Relaxed structures from a DFT study of Nb on Zr's site in ZrO2 (Pca21)

They can include metastable forms and reference structures, such as a clean host or a free molecule. Learned potentials proposed many of the starting structures, and made any amorphous part.

A periodic cell (NbO64Zr31, charge -2, net moment 1 μB), relaxed in HSE06:
96
Lattice="10.5722 0 0 5.2861 -10.1442 0 5.2861 0 -10.1948" pbc="T T T"
Zr 18.674 -6.278 -10.168
Zr 10.704 -3.856 -10.176
Zr 15.999 -3.898 -10.175
Zr 13.318 -6.383 -10.112
Nb 11.094 -8.776 -10.018
O 14.651 -9.991 -8.952
O 19.93 -9.929 -8.96
O 11.967 -5.284 -8.879
O 17.279 -5.251 -8.901
O 9.34 -4.865 -8.892
O 14.629 -4.879 -8.894
O 6.66 -0.279 -8.861
O 11.993 -0.178 -8.938
O 16.549 -7.952 -8.378
O 5.979 -2.893 -8.359
O 11.294 -2.882 -8.368
O 8.641 -2.206 -8.39
O 13.925 -2.195 -8.359
O 8.601 -7.216 -8.325
O 13.922 -7.19 -8.267
O 11.162 -8.015 -8.073
Zr 18.365 -8.965 -7.69
Zr 13.014 -8.937 -7.699
Zr 10.4 -1.19 -7.659
Zr 5.099 -1.148 -7.674
Zr 10.368 -6.214 -7.581
Zr 15.698 -6.244 -7.624
Zr 7.74 -3.866 -7.636
Zr 13.053 -3.903 -7.633
O 9.147 -9.962 -6.391
O 14.442 -9.986 -6.418
O 6.502 -0.181 -6.351
O 11.81 -0.201 -6.407
O 6.481 -5.241 -6.332
O 11.776 -5.236 -6.329
O 9.118 -4.884 -6.343
O 14.421 -4.883 -6.33
O 7.236 -7.958 -5.871
O 15.153 -7.27 -5.833
O 9.86 -7.231 -5.769
O 7.219 -2.87 -5.819
O 12.505 -2.877 -5.821
O 4.577 -2.204 -5.815
O 9.866 -2.207 -5.848
O 12.537 -7.948 -5.725
Zr 16.021 -8.978 -5.173
Zr 10.762 -8.933 -5.113
Zr 8.08 -6.272 -5.078
Zr 10.742 -3.869 -5.054
Zr 8.099 -1.172 -5.112
Zr 13.401 -1.198 -5.12
Zr 13.422 -6.264 -5.035
Zr 5.448 -3.886 -5.047
O 9.37 -9.982 -3.858
O 14.659 -9.969 -3.874
O 6.773 -5.24 -3.768
O 12.037 -5.242 -3.786
O 9.391 -4.906 -3.799
O 14.714 -4.935 -3.767
O 6.723 -0.179 -3.82
O 11.994 -0.208 -3.844
O 5.986 -7.946 -3.453
O 11.267 -7.944 -3.251
O 8.67 -7.296 -3.331
O 11.287 -2.871 -3.258
O 6.008 -2.848 -3.274
O 3.358 -2.219 -3.295
O 8.664 -2.218 -3.314
O 13.955 -7.275 -3.203
Zr 7.731 -8.966 -2.631
Zr 13.04 -8.967 -2.552
Zr 5.111 -1.174 -2.56
Zr 10.381 -6.258 -2.523
Zr 7.776 -3.872 -2.496
Zr 13.062 -3.891 -2.511
Zr 10.388 -1.157 -2.523
Zr 5.214 -6.361 -2.432
O 14.293 -10.102 -1.401
O 9.103 -9.935 -1.308
O 9.109 -4.924 -1.255
O 6.429 -0.159 -1.276
O 1.23 -0.095 -1.252
O 7.036 -7.657 -1.177
O 11.753 -5.253 -1.247
O 6.44 -5.135 -1.237
O 3.82 -4.916 -1.235
O 4.537 -2.186 -0.751
O 12.49 -7.95 -0.715
O 9.795 -7.297 -0.699
O 1.915 -2.855 -0.727
O 7.199 -2.825 -0.719
O 9.859 -2.221 -0.736
O 4.6 -7.271 -0.614
Zr 10.72 -8.966 -0.005
Zr 2.777 -1.134 -0.012
Zr 8.107 -1.149 -0.001

A periodic cell (NbO64Zr31, charge -3, net moment 2 μB), relaxed in HSE06:
96
Lattice="10.5722 0 0 5.2861 -10.1442 0 5.2861 0 -10.1948" pbc="T T T"
Zr 18.704 -6.284 -10.191
Zr 10.711 -3.854 -10.19
Zr 16.008 -3.914 -10.19
Zr 13.307 -6.438 -10.065
Nb 11.206 -8.758 -9.962
O 14.674 -10.005 -8.965
O 19.951 -9.959 -8.964
O 12.012 -0.182 -8.954
O 11.976 -5.274 -8.872
O 17.291 -5.26 -8.909
O 9.35 -4.872 -8.914
O 14.642 -4.89 -8.898
O 6.694 -0.31 -8.865
O 16.556 -7.965 -8.375
O 5.986 -2.908 -8.36
O 11.31 -2.883 -8.377
O 8.658 -2.219 -8.398
O 13.94 -2.208 -8.36
O 8.615 -7.224 -8.335
O 13.932 -7.174 -8.194
O 11.144 -8.048 -7.92
Zr 18.385 -8.975 -7.71
Zr 13.016 -8.929 -7.68
Zr 7.756 -3.872 -7.654
Zr 5.12 -1.157 -7.681
Zr 10.409 -1.198 -7.676
Zr 10.386 -6.227 -7.592
Zr 15.721 -6.246 -7.628
Zr 13.071 -3.913 -7.641
O 9.166 -9.963 -6.403
O 14.468 -9.995 -6.425
O 9.137 -4.889 -6.36
O 11.832 -0.211 -6.433
O 6.503 -5.25 -6.337
O 11.802 -5.251 -6.33
O 14.448 -4.874 -6.333
O 6.524 -0.201 -6.349
O 7.26 -7.969 -5.883
O 9.882 -2.216 -5.854
O 15.185 -7.261 -5.82
O 7.234 -2.878 -5.831
O 12.52 -2.886 -5.827
O 4.593 -2.206 -5.818
O 12.574 -7.97 -5.666
O 9.877 -7.212 -5.735
Zr 16.038 -8.986 -5.193
Zr 10.78 -8.93 -5.129
Zr 8.094 -6.277 -5.081
Zr 5.468 -3.893 -5.05
Zr 10.756 -3.882 -5.064
Zr 8.112 -1.18 -5.119
Zr 13.415 -1.198 -5.137
Zr 13.446 -6.261 -5.037
O 9.38 -9.984 -3.876
O 14.669 -9.972 -3.887
O 11.998 -0.209 -3.89
O 6.795 -5.231 -3.78
O 12.049 -5.245 -3.791
O 9.405 -4.914 -3.813
O 14.725 -4.939 -3.776
O 6.732 -0.187 -3.826
O 5.997 -7.952 -3.472
O 8.671 -7.299 -3.327
O 6.009 -2.851 -3.279
O 11.29 -2.876 -3.272
O 3.358 -2.213 -3.304
O 8.66 -2.234 -3.332
O 11.262 -7.96 -3.233
O 13.957 -7.275 -3.207
Zr 7.722 -8.978 -2.644
Zr 13.046 -8.971 -2.56
Zr 5.119 -1.173 -2.572
Zr 10.379 -6.265 -2.522
Zr 7.792 -3.885 -2.495
Zr 13.067 -3.886 -2.515
Zr 10.398 -1.155 -2.535
Zr 5.216 -6.384 -2.419
O 14.28 -10.127 -1.422
O 9.116 -9.921 -1.327
O 11.772 -5.267 -1.259
O 9.134 -4.917 -1.272
O 1.233 -0.165 -1.325
O 6.431 -0.167 -1.286
O 7.06 -7.675 -1.194
O 6.445 -5.141 -1.241
O 3.832 -4.889 -1.249
O 4.547 -2.18 -0.763
O 12.5 -7.965 -0.715
O 9.814 -7.291 -0.677
O 4.582 -7.243 -0.661
O 1.92 -2.868 -0.731
O 7.207 -2.83 -0.726
O 9.864 -2.236 -0.743
Zr 10.729 -8.972 -0.016
Zr 8.123 -1.159 -0.011
Zr 2.775 -1.109 -0.033

A periodic cell (NbO64Zr31, charge -4, net moment 1 μB), relaxed in HSE06 with forces of up to 0.18 eV/Å left:
96
Lattice="10.5722 0 0 5.2861 -10.1442 0 5.2861 0 -10.1948" pbc="T T T"
Zr 15.987 -3.919 -10.19
Zr 10.706 -3.84 -10.183
Zr 13.166 -6.481 -9.966
Nb 11.117 -8.618 -9.84
O 14.641 -9.987 -8.961
O 19.91 -9.928 -8.964
O 11.986 -0.159 -8.951
O 17.285 -5.25 -8.915
O 9.343 -4.87 -8.948
O 14.647 -4.875 -8.881
O 6.673 -0.27 -8.882
O 12.002 -5.135 -8.843
O 16.524 -7.953 -8.366
O 11.305 -2.826 -8.378
O 8.641 -2.207 -8.399
O 13.937 -2.172 -8.359
O 8.606 -7.226 -8.347
O 5.984 -2.89 -8.349
O 13.877 -7.142 -8.096
Zr 18.368 -8.965 -7.708
O 11.067 -8.253 -7.729
Zr 10.469 -6.307 -7.683
Zr 7.767 -3.881 -7.659
Zr 10.394 -1.177 -7.675
Zr 5.124 -1.127 -7.693
Zr 13.011 -8.945 -7.637
Zr 15.709 -6.225 -7.628
Zr 13.091 -3.868 -7.622
O 9.156 -9.968 -6.402
O 14.476 -9.991 -6.403
O 9.16 -4.885 -6.392
O 11.826 -0.206 -6.427
O 6.515 -5.252 -6.35
O 11.832 -5.276 -6.34
O 14.47 -4.85 -6.33
O 6.549 -0.263 -6.325
O 7.26 -7.966 -5.878
O 9.878 -2.219 -5.851
O 15.196 -7.242 -5.803
O 7.247 -2.899 -5.812
O 12.512 -2.883 -5.809
O 4.586 -2.201 -5.822
O 9.88 -7.202 -5.718
O 12.594 -7.999 -5.634
Zr 16.034 -8.978 -5.181
Zr 10.779 -8.924 -5.16
Zr 8.115 -6.263 -5.104
Zr 13.434 -6.249 -5.065
Zr 5.475 -3.883 -5.061
Zr 10.746 -3.911 -5.089
Zr 8.115 -1.19 -5.094
Zr 13.411 -1.187 -5.127
O 9.382 -9.975 -3.88
O 14.673 -9.972 -3.873
O 11.998 -0.196 -3.886
O 6.782 -5.225 -3.792
O 12.033 -5.237 -3.802
O 9.392 -4.917 -3.83
O 14.704 -4.92 -3.789
O 6.735 -0.173 -3.809
O 5.981 -7.945 -3.463
O 8.635 -7.279 -3.307
O 13.921 -7.254 -3.256
O 11.272 -2.874 -3.271
O 5.991 -2.839 -3.283
O 3.344 -2.2 -3.297
O 8.647 -2.239 -3.313
O 11.234 -7.953 -3.227
Zr 7.694 -8.962 -2.617
Zr 13.031 -8.937 -2.552
Zr 5.114 -1.158 -2.57
Zr 5.175 -6.365 -2.456
Zr 10.342 -6.266 -2.498
Zr 7.781 -3.893 -2.49
Zr 13.042 -3.881 -2.529
Zr 10.395 -1.151 -2.509
O 14.244 -10.133 -1.427
O 9.092 -9.919 -1.319
O 11.772 -5.27 -1.259
O 3.823 -4.883 -1.266
O 9.161 -4.848 -1.289
O 1.23 -0.179 -1.322
O 6.401 -0.147 -1.277
O 6.416 -5.155 -1.235
O 7.013 -7.728 -1.139
O 4.471 -7.331 -0.816
O 4.532 -2.169 -0.76
O 12.447 -7.939 -0.715
O 9.751 -7.279 -0.665
O 1.91 -2.869 -0.732
O 7.193 -2.816 -0.738
O 9.863 -2.206 -0.705
Zr 10.69 -8.943 -0.019
Zr 13.426 -6.271 -0.009
Zr 2.742 -1.108 -0.039
Zr 8.098 -1.141 -0.009

A periodic cell (NbO64Zr31, charge -5), relaxed in HSE06 with forces of up to 0.21 eV/Å left:
96
Lattice="10.5722 0 0 5.2861 -10.1442 0 5.2861 0 -10.1948" pbc="T T T"
Zr 13.172 -6.482 -9.975
Zr 19.078 -6.516 -10.038
Nb 11.001 -8.481 -9.833
O 14.612 -9.975 -8.961
O 17.292 -5.265 -8.967
O 19.828 -9.875 -8.942
O 12.016 -5.111 -8.89
O 14.649 -4.862 -8.888
O 9.353 -4.845 -8.892
O 6.626 -0.225 -8.903
O 11.943 -0.19 -8.939
O 11.302 -2.822 -8.384
O 8.627 -2.195 -8.396
O 13.943 -2.154 -8.369
O 16.499 -7.992 -8.326
O 5.991 -2.87 -8.35
O 13.889 -7.129 -8.104
O 8.476 -7.137 -7.991
Zr 13.002 -8.927 -7.656
O 11.047 -8.258 -7.742
Zr 15.739 -6.213 -7.666
Zr 7.753 -3.909 -7.7
Zr 10.37 -1.181 -7.681
Zr 5.114 -1.088 -7.706
Zr 18.319 -8.996 -7.645
Zr 10.434 -6.307 -7.644
Zr 13.09 -3.86 -7.646
O 9.157 -9.967 -6.372
O 14.46 -9.98 -6.4
O 11.854 -5.251 -6.376
O 6.532 -5.247 -6.38
O 9.178 -4.861 -6.368
O 14.493 -4.829 -6.358
O 11.812 -0.212 -6.418
O 6.543 -0.254 -6.326
O 7.26 -8.017 -5.788
O 15.217 -7.218 -5.813
O 7.249 -2.891 -5.823
O 12.519 -2.873 -5.828
O 4.59 -2.188 -5.83
O 9.885 -2.201 -5.844
O 12.59 -7.984 -5.672
O 9.933 -7.187 -5.64
Zr 16.02 -8.971 -5.168
Zr 10.802 -8.934 -5.12
Zr 8.134 -6.28 -5.132
Zr 13.433 -6.232 -5.122
Zr 5.489 -3.857 -5.1
Zr 10.756 -3.903 -5.093
Zr 8.115 -1.185 -5.088
Zr 13.409 -1.198 -5.097
O 9.404 -9.987 -3.862
O 14.687 -9.968 -3.855
O 12.042 -5.233 -3.851
O 11.999 -0.196 -3.882
O 6.774 -5.23 -3.835
O 9.384 -4.898 -3.823
O 14.692 -4.885 -3.811
O 6.768 -0.144 -3.796
O 5.983 -7.935 -3.467
O 8.629 -7.275 -3.314
O 13.909 -7.235 -3.341
O 11.287 -2.865 -3.294
O 5.994 -2.832 -3.307
O 3.342 -2.207 -3.282
O 8.649 -2.246 -3.323
O 11.261 -7.953 -3.172
Zr 7.691 -8.951 -2.614
Zr 5.167 -6.306 -2.578
Zr 5.115 -1.166 -2.552
Zr 13.083 -8.891 -2.504
Zr 10.33 -6.254 -2.504
Zr 7.781 -3.906 -2.509
Zr 13.031 -3.922 -2.495
Zr 10.404 -1.166 -2.501
O 11.643 -5.144 -1.379
O 8.942 -0.042 -1.426
O 9.092 -9.927 -1.311
O 6.388 -5.159 -1.295
O 9.069 -4.899 -1.275
O 1.236 -0.198 -1.328
O 6.399 -0.144 -1.266
O 3.831 -4.976 -1.235
O 7.075 -7.765 -1.123
O 4.519 -7.546 -1.087
O 7.174 -2.821 -0.754
O 4.527 -2.188 -0.761
O 9.787 -7.281 -0.653
O 1.923 -2.861 -0.727
O 9.85 -2.23 -0.714
O 12.522 -7.972 -0.62
Zr 10.698 -8.945 -0.006
Zr 5.418 -3.866 0
Zr 10.705 -3.937 -0.003
Zr 8.07 -1.152 -0.005
Zr 2.716 -1.096 -0.041

A periodic cell (NbO64Zr31, charge -3), relaxed in HSE06 with forces of up to 0.20 eV/Å left:
96
Lattice="10.5722 0 0 5.2861 -10.1442 0 5.2861 0 -10.1948" pbc="T T T"
Zr 10.72 -3.855 -10.186
Zr 13.191 -6.455 -9.993
Nb 10.831 -8.436 -9.669
O 14.63 -9.953 -8.971
O 19.927 -9.94 -8.954
O 11.995 -0.163 -8.965
O 6.669 -0.118 -8.966
O 17.31 -5.263 -8.902
O 9.347 -4.872 -8.942
O 14.667 -4.892 -8.881
O 12.026 -5.133 -8.846
O 8.755 -7.348 -8.495
O 16.568 -7.937 -8.381
O 5.997 -2.863 -8.375
O 11.29 -2.827 -8.382
O 8.621 -2.175 -8.383
O 13.945 -2.169 -8.382
O 13.886 -7.178 -8.144
Zr 18.355 -8.979 -7.71
Zr 10.485 -6.268 -7.654
Zr 7.775 -3.875 -7.655
Zr 10.385 -1.163 -7.686
Zr 5.146 -1.129 -7.705
Zr 12.991 -8.947 -7.625
O 11.033 -8.273 -7.574
Zr 15.719 -6.231 -7.622
Zr 13.099 -3.844 -7.62
O 9.152 -9.966 -6.406
O 14.476 -9.97 -6.408
O 6.509 -5.237 -6.352
O 9.147 -4.893 -6.393
O 6.569 -0.287 -6.36
O 11.816 -0.188 -6.438
O 11.836 -5.268 -6.335
O 14.46 -4.853 -6.343
O 7.257 -7.936 -5.909
O 9.875 -2.212 -5.857
O 15.199 -7.226 -5.79
O 7.243 -2.9 -5.814
O 12.506 -2.873 -5.815
O 4.583 -2.195 -5.85
O 9.867 -7.171 -5.654
O 12.615 -8.017 -5.614
Zr 16.035 -8.966 -5.165
Zr 10.769 -8.92 -5.185
Zr 8.097 -6.26 -5.075
Zr 13.416 -6.242 -5.068
Zr 5.468 -3.86 -5.079
Zr 10.741 -3.902 -5.084
Zr 8.118 -1.188 -5.107
Zr 13.406 -1.171 -5.129
O 9.372 -9.966 -3.883
O 14.66 -9.959 -3.877
O 11.994 -0.154 -3.919
O 6.742 -5.225 -3.788
O 12.018 -5.237 -3.803
O 9.372 -4.907 -3.82
O 14.674 -4.898 -3.81
O 6.718 -0.177 -3.836
O 5.989 -7.931 -3.398
O 11.275 -2.873 -3.281
O 5.984 -2.85 -3.279
O 3.345 -2.195 -3.307
O 8.639 -2.238 -3.32
O 11.223 -7.962 -3.225
O 8.586 -7.263 -3.228
O 13.915 -7.238 -3.243
Zr 7.678 -8.995 -2.563
Zr 13.03 -8.948 -2.578
Zr 5.116 -1.151 -2.582
Zr 5.139 -6.291 -2.529
Zr 10.331 -6.281 -2.504
Zr 7.784 -3.895 -2.499
Zr 13.031 -3.868 -2.538
Zr 10.394 -1.154 -2.525
O 14.286 -10.104 -1.415
O 1.354 -0.384 -1.423
O 9.141 -9.924 -1.31
O 11.758 -5.284 -1.261
O 3.831 -4.876 -1.285
O 9.136 -4.873 -1.27
O 6.442 -0.164 -1.295
O 6.442 -5.228 -1.225
O 7.004 -7.952 -0.879
O 4.519 -7.27 -0.809
O 4.542 -2.18 -0.756
O 12.466 -7.933 -0.739
O 1.935 -2.939 -0.695
O 7.195 -2.841 -0.741
O 9.858 -2.225 -0.733
O 9.74 -7.286 -0.642
Zr 2.754 -1.145 -0.058
Zr 10.718 -8.954 -0.034
Zr 13.402 -6.243 -0.035
Zr 10.703 -3.924 -0.002
Zr 8.111 -1.155 -0.036

A periodic cell (NbO64Zr31, charge -2, net moment 1 μB), relaxed in DD-RSH-CAM with forces of up to 0.21 eV/Å left:
96
Lattice="10.5722 0 0 5.2861 -10.1442 0 5.2861 0 -10.1948" pbc="T T T"
Zr 16.001 -8.961 -10.182
Zr 18.67 -6.285 -10.15
Zr 15.999 -3.892 -10.157
Zr 10.697 -3.848 -10.16
Zr 13.388 -1.16 -10.179
Zr 8.057 -1.137 -10.192
Zr 13.329 -6.374 -10.113
Nb 11.085 -8.776 -10.005
O 14.667 -10.009 -8.942
O 19.943 -9.952 -8.944
O 11.993 -5.27 -8.882
O 17.302 -5.236 -8.891
O 9.364 -4.883 -8.885
O 14.654 -4.896 -8.888
O 12.011 -0.162 -8.93
O 6.67 -0.277 -8.84
O 16.565 -7.934 -8.403
O 5.993 -2.878 -8.379
O 11.308 -2.86 -8.389
O 8.654 -2.227 -8.414
O 13.94 -2.223 -8.386
O 8.618 -7.241 -8.346
O 13.939 -7.212 -8.299
O 11.188 -7.985 -8.092
Zr 18.366 -8.962 -7.676
Zr 13.016 -8.932 -7.686
Zr 5.101 -1.157 -7.66
Zr 15.699 -6.255 -7.616
Zr 10.372 -6.218 -7.568
Zr 7.745 -3.861 -7.623
Zr 13.053 -3.901 -7.624
Zr 10.398 -1.198 -7.644
O 9.125 -9.98 -6.381
O 14.419 -10.007 -6.41
O 11.784 -0.182 -6.399
O 6.454 -5.224 -6.328
O 11.746 -5.212 -6.326
O 9.09 -4.907 -6.338
O 14.394 -4.904 -6.324
O 6.474 -0.16 -6.338
O 7.22 -7.934 -5.895
O 15.143 -7.29 -5.851
O 9.852 -2.229 -5.869
O 9.844 -7.253 -5.788
O 12.494 -2.854 -5.846
O 7.206 -2.846 -5.844
O 4.562 -2.224 -5.832
O 12.523 -7.927 -5.748
Zr 16.016 -8.974 -5.155
Zr 10.765 -8.924 -5.093
Zr 8.076 -6.277 -5.065
Zr 8.096 -1.175 -5.099
Zr 13.399 -1.204 -5.104
Zr 13.422 -6.277 -5.021
Zr 5.447 -3.881 -5.035
Zr 10.742 -3.861 -5.042
O 14.69 -9.993 -3.868
O 9.397 -10 -3.849
O 6.804 -5.216 -3.768
O 12.068 -5.221 -3.78
O 14.743 -4.956 -3.76
O 9.426 -4.926 -3.795
O 6.75 -0.159 -3.808
O 12.025 -0.184 -3.836
O 6.01 -7.926 -3.466
O 11.284 -7.922 -3.269
O 8.683 -7.315 -3.347
O 6.022 -2.825 -3.297
O 11.3 -2.843 -3.281
O 3.374 -2.24 -3.316
O 8.68 -2.241 -3.337
O 13.971 -7.297 -3.227
Zr 7.738 -8.954 -2.613
Zr 13.043 -8.96 -2.533
Zr 10.382 -6.263 -2.51
Zr 7.776 -3.867 -2.487
Zr 13.064 -3.882 -2.496
Zr 5.114 -1.178 -2.544
Zr 10.387 -1.159 -2.507
Zr 5.219 -6.373 -2.418
O 14.266 -10.127 -1.393
O 9.077 -9.954 -1.301
O 6.399 -0.135 -1.268
O 7.03 -7.631 -1.179
O 11.725 -5.233 -1.242
O 6.405 -5.105 -1.244
O 3.793 -4.932 -1.226
O 9.079 -4.944 -1.247
O 1.208 -0.077 -1.243
O 4.521 -2.207 -0.773
O 9.845 -2.245 -0.756
O 12.476 -7.929 -0.736
O 9.782 -7.318 -0.722
O 1.9 -2.833 -0.748
O 7.183 -2.803 -0.744
O 4.582 -7.289 -0.638

A periodic cell (NbO64Zr31, charge -3, net moment 2 μB), relaxed in DD-RSH-CAM with forces of up to 0.16 eV/Å left:
96
Lattice="10.5722 0 0 5.2861 -10.1442 0 5.2861 0 -10.1948" pbc="T T T"
Zr 18.7 -6.291 -10.174
Zr 10.702 -3.852 -10.178
Zr 16.005 -3.909 -10.173
Zr 13.407 -1.171 -10.185
Zr 13.314 -6.444 -10.056
Nb 11.207 -8.759 -9.953
O 14.695 -10.026 -8.957
O 19.964 -9.983 -8.949
O 11.998 -5.267 -8.871
O 17.311 -5.244 -8.899
O 9.369 -4.886 -8.905
O 14.665 -4.909 -8.891
O 6.71 -0.303 -8.85
O 12.032 -0.166 -8.948
O 16.571 -7.948 -8.399
O 8.625 -7.242 -8.351
O 5.999 -2.891 -8.383
O 11.322 -2.865 -8.4
O 8.671 -2.239 -8.424
O 13.954 -2.238 -8.387
O 13.954 -7.194 -8.213
O 11.164 -8.014 -7.938
Zr 18.39 -8.972 -7.697
Zr 13.014 -8.921 -7.673
Zr 5.122 -1.163 -7.67
Zr 10.41 -1.206 -7.66
Zr 15.726 -6.255 -7.616
Zr 10.381 -6.225 -7.576
Zr 7.757 -3.865 -7.642
Zr 13.071 -3.913 -7.63
O 9.144 -9.979 -6.393
O 14.445 -10.013 -6.419
O 9.107 -4.907 -6.352
O 11.807 -0.191 -6.428
O 6.477 -5.23 -6.33
O 11.77 -5.225 -6.327
O 14.423 -4.895 -6.327
O 6.497 -0.177 -6.338
O 7.242 -7.946 -5.908
O 7.221 -2.85 -5.858
O 12.508 -2.863 -5.852
O 9.868 -2.236 -5.878
O 15.175 -7.28 -5.834
O 9.858 -7.231 -5.754
O 4.581 -2.225 -5.836
O 12.559 -7.948 -5.686
Zr 16.035 -8.985 -5.178
Zr 10.778 -8.919 -5.111
Zr 8.088 -6.282 -5.069
Zr 8.109 -1.183 -5.107
Zr 13.414 -1.206 -5.126
Zr 13.447 -6.268 -5.02
Zr 5.466 -3.887 -5.038
Zr 10.756 -3.871 -5.05
O 9.408 -10.004 -3.87
O 14.699 -9.994 -3.882
O 12.03 -0.184 -3.888
O 6.828 -5.204 -3.781
O 12.08 -5.224 -3.784
O 14.758 -4.961 -3.767
O 9.441 -4.936 -3.808
O 6.76 -0.164 -3.815
O 6.017 -7.933 -3.485
O 8.674 -2.258 -3.355
O 11.278 -7.939 -3.253
O 8.683 -7.318 -3.343
O 6.024 -2.827 -3.303
O 11.303 -2.85 -3.292
O 3.373 -2.235 -3.326
O 13.974 -7.297 -3.228
Zr 7.731 -8.971 -2.631
Zr 5.123 -1.177 -2.56
Zr 13.048 -8.961 -2.54
Zr 10.379 -6.271 -2.506
Zr 7.794 -3.881 -2.482
Zr 13.07 -3.878 -2.501
Zr 10.397 -1.16 -2.52
Zr 5.221 -6.395 -2.401
O 8.968 -0.011 -1.417
O 9.093 -9.941 -1.321
O 11.743 -5.249 -1.251
O 6.41 -5.112 -1.25
O 9.106 -4.94 -1.263
O 1.22 -0.153 -1.321
O 6.404 -0.144 -1.28
O 7.045 -7.652 -1.207
O 3.801 -4.902 -1.239
O 9.852 -2.258 -0.763
O 4.533 -2.202 -0.786
O 12.487 -7.945 -0.735
O 4.567 -7.253 -0.673
O 9.795 -7.314 -0.697
O 1.909 -2.849 -0.749
O 7.191 -2.809 -0.747
Zr 10.725 -8.969 0.001
Zr 2.772 -1.117 -0.022

A periodic cell (NbO64Zr31, charge -4, net moment 1 μB), relaxed in DD-RSH-CAM:
96
Lattice="10.5722 0 0 5.2861 -10.1442 0 5.2861 0 -10.1948" pbc="T T T"
Zr 18.702 -6.275 -10.189
Zr 15.98 -3.914 -10.174
Zr 10.697 -3.835 -10.17
Zr 13.379 -1.153 -10.184
Zr 13.167 -6.485 -9.96
Nb 11.122 -8.614 -9.837
O 14.658 -10.005 -8.953
O 19.919 -9.952 -8.95
O 17.303 -5.234 -8.907
O 9.361 -4.885 -8.941
O 14.671 -4.886 -8.867
O 6.687 -0.256 -8.869
O 12.003 -0.143 -8.946
O 12.021 -5.127 -8.838
O 16.537 -7.933 -8.392
O 8.618 -7.243 -8.365
O 5.998 -2.869 -8.372
O 11.316 -2.808 -8.402
O 8.653 -2.225 -8.422
O 13.95 -2.199 -8.382
O 13.896 -7.16 -8.117
Zr 18.373 -8.963 -7.697
O 11.08 -8.236 -7.745
Zr 10.466 -6.305 -7.672
Zr 10.395 -1.185 -7.66
Zr 5.127 -1.131 -7.683
Zr 13.013 -8.938 -7.626
Zr 15.714 -6.233 -7.614
Zr 7.77 -3.873 -7.647
Zr 13.095 -3.868 -7.61
O 9.139 -9.98 -6.393
O 14.457 -10.009 -6.396
O 9.138 -4.901 -6.385
O 11.806 -0.188 -6.423
O 11.808 -5.257 -6.333
O 6.495 -5.233 -6.343
O 14.448 -4.868 -6.319
O 6.529 -0.242 -6.312
O 7.246 -7.943 -5.903
O 9.868 -2.238 -5.874
O 15.186 -7.262 -5.819
O 7.235 -2.875 -5.839
O 12.501 -2.861 -5.834
O 4.574 -2.22 -5.843
O 12.58 -7.975 -5.655
O 9.865 -7.22 -5.738
Zr 16.033 -8.978 -5.167
Zr 10.78 -8.914 -5.144
Zr 8.114 -6.267 -5.096
Zr 10.748 -3.904 -5.077
Zr 8.112 -1.192 -5.083
Zr 13.414 -1.193 -5.117
Zr 13.436 -6.252 -5.046
Zr 5.475 -3.879 -5.049
O 9.412 -9.997 -3.874
O 14.709 -10 -3.87
O 12.034 -0.17 -3.885
O 6.82 -5.196 -3.794
O 12.073 -5.209 -3.797
O 9.431 -4.944 -3.824
O 14.743 -4.946 -3.778
O 6.767 -0.152 -3.796
O 5.997 -7.927 -3.478
O 8.645 -7.3 -3.323
O 13.939 -7.28 -3.273
O 6.006 -2.814 -3.308
O 11.283 -2.85 -3.291
O 8.661 -2.264 -3.334
O 3.357 -2.221 -3.319
O 11.248 -7.931 -3.248
Zr 7.698 -8.956 -2.603
Zr 5.119 -1.163 -2.559
Zr 13.03 -8.927 -2.529
Zr 10.338 -6.275 -2.48
Zr 7.783 -3.888 -2.475
Zr 13.048 -3.871 -2.514
Zr 10.394 -1.16 -2.493
Zr 5.18 -6.382 -2.434
O 8.928 -0.017 -1.425
O 9.065 -9.938 -1.313
O 11.74 -5.252 -1.253
O 3.791 -4.9 -1.258
O 9.132 -4.868 -1.279
O 1.21 -0.163 -1.315
O 6.371 -0.126 -1.27
O 6.986 -7.7 -1.158
O 6.383 -5.127 -1.24
O 4.45 -7.342 -0.82
O 7.175 -2.795 -0.757
O 4.515 -2.192 -0.782
O 12.429 -7.919 -0.735
O 9.73 -7.305 -0.688
O 1.897 -2.85 -0.749
O 9.848 -2.227 -0.725
Zr 10.683 -8.941 -0.002
Zr 2.735 -1.115 -0.029
